Calculated properties

| crystal | space group | case | measured | method | remark | result |
|---|---|---|---|---|---|---|
| (101)-oriented ScPt$_{5}$Zn$_{4}$ surface | No. 123 | slab thickness = 11.4 Å | - | PBEsol | - | surface energy per unit area 1.89 J m⁻² |
| (001)-oriented NbNi$_{4}$P$_{2}$ surface | No. 136 | slab thickness = 7.0 Å | - | r2SCAN | - | mean nearest-neighbour distance 2.253 Å; distance between the top and bottom atomic planes of the slab 5.420 Å; minimum interatomic distance 2.173 Å |
| BaMgZn$_{2}$Al$_{2}$ | No. 164 | - | - | HSE06 | - | electronic density of states near the Fermi level (within about 0.4 eV) 0.403 states/eV per atom |
| HfZrSn | No. 62 | - | - | optB88-vdW | - | electronic density of states near the Fermi level (within about 0.4 eV) 0.811 states/eV per atom |
| GdFeO3-type bismuth manganese trioxide | - | - | BiMnO3 (monoclinic distorted perovskite, C2/c): saturation moment per atom 0.784 μB (magnetization) | LDA | - | magnetization M 0.80 μB/atom |
| (11$\bar{2}$0)-oriented K$_{2}$CuCoH$_{6}$ surface | No. 164 | slab thickness = 8.3 Å | - | HLE17 | - | ionization energy 4.60 eV |
| HfRuPtSi$_{2}$ | No. 119 | - | - | r2SCAN | - | calculated E$_{gap}$ 0.00 eV |
| Cs2Li3GaO4 | Ibam | N substituting for O, 1 in 16 | - | HSE06 | - | lattice parameter along the a axis 5.039 Å; b lattice parameter 10.02 Å; c 11.92 Å; doped-site bond distance d$_{avg}$, averaged over the 4 nearest neighbours 2.071 Å; change in average atomic volume 0.796 % |
| W$_{2}$SSe$_{2}$Te | No. 156 | neutral $\mathrm{V_{W}}$ defect (next to 3 Se and 3 Te), 24 atoms/cell | - | r2SCAN+D3(BJ) | doubtful: the moment doesn't fit the electron count, so bands are partly filled on this k-mesh | net magnetic moment of the simulation cell (spin only) 0.751 μ_B; maximum spin magnetic moment on a single atom 0.117 μ_B |
| ScZr$_{3}$Pd$_{12}$ | No. 123 | neutral $\mathrm{Zr_{Pd}}$ defect (site 1 of 5), 32-atom supercell, referenced to the pure elements | - | SevenNet-0 (machine-learned potential) | - | defect formation energy 1.36 eV |
| Sr$_{4}$MgZnSb$_{4}$ | No. 8 | - | - | GLLB-SC | - | calculated E$_{gap}$ 1.43 eV |
| TiNb$_{2}$C$_{2}$ | No. 15 | $\mathrm{Zr_{Ti}}$ defect, 1/6 substitution | - | vdW-DF | doubtful: it includes the strain energy of another functional's geometry | substitution energy 0.21 eV |